Calculated properties

Crystal; Space group; System; Method; Volume [A^3/atom]; measured
Hf2 Se6 Sn1; C2/m, #12; -; r²SCAN+rVV10; 26; -
Hg1 Pb5 Se1 Te5; P3m1, #156; -; PET-OMAD-S (machine-learned potential); 31; -
Ni1 Sb1 Sn1; R3̄m, #166; ε_biax = -1% in the (0001) plane; PBEsol; 20; -
Cl2 I1 Na1; P6₃/mmc, #194; -; SOGGA11; 39; -
C1 O1 S1; R3m, #160; -; optB88-vdW; 20; -
Cu2SiSeS2; Cc; -; PBEsol; 18; -
Cr5 Ta3; P4/mmm, #123; -; r2SCAN; 14; -
Mo2O2ICl7; P1; -0.75% biaxial strain in the (100) plane; rev-vdW-DF2; 24; -
Ag4 Cu1 Ni1 Sn2; Pm, #6; +0.5% [100] uniaxial strain; r2SCAN; 17; -
NaAuTe2; C2/m; -; PET-OMat-S (machine-learned potential); 33; -
B1 Li1 Mg1 N2; I4̄m2, #119; -; r2SCAN; 13; -
As1 F1 O1; P2₁, #4; -; LDA; 14; -
cementite-type Cr₃C; -; -; PBEsol; 9; -
F6 Mg1 Sr1 Zn1; P312, #149; -; PBEsol; 14; -
Al1 B1 Ga3 N5; R3m, #160; -; PBEsol; 10; -
hawleyite (CdS); -; -; Stillinger-Weber (force field); 25; volume = 24.81 Å³/atom (diffraction)